| compound | symmetry | experiment | theory | volume [Å³/atom] |
|---|---|---|---|---|
| Zn8Cu16LaGe7S31Br | #8 | - | B3LYP | 20.4 |
| ZnSCl2 | #5 | - | PBE0 | 35.4 |
| Mg2Pd6B | P-3m1 | - | r2SCAN | 14.6 |
| MgAu2HfO4 | Pbcn | - | r2SCAN | 13.5 |
| calcite-type indium(III) borate | #167 | volume 10.36 Å³/atom (296 K, diffraction) | r2SCAN+rVV10 | 10.4 |
| Mg6SiO8 | Fm-3m | - | r2SCAN | 9.6 |
| SnCu8S6 | #31 | - | r2SCAN | 18.5 |
| N8H32TcO32I7 | #81 | - | HSE06+D3 | 11.1 |
| Sn11RhMg5TlO30 | #8 | - | HSE06 | 13.1 |
| NaNb8C6As4 | Pm | - | r2SCAN | 15.2 |
| As2O5 (arsenic anhydride) | #62 | As2O5 (P212121): volume 12.07 Å³/atom (diffraction) | r2SCAN+rVV10 | 11.3 |
| GaTlSiSe4 | #23 | - | r2SCAN+rVV10 | 28.1 |
| Be2Si2C3 | I-4m2 | - | r2SCAN | 8.8 |
| Nb2O5 (diniobium pentoxide) | #5 | Nb2O5 (C2/c): volume 11.91 Å³/atom (diffraction) | r2SCAN | 14.1 |
| ZrSiO | #129 | - | PBEsol | 13.0 |
| In3Nb6C4 | #194 | - | r2SCAN | 15.0 |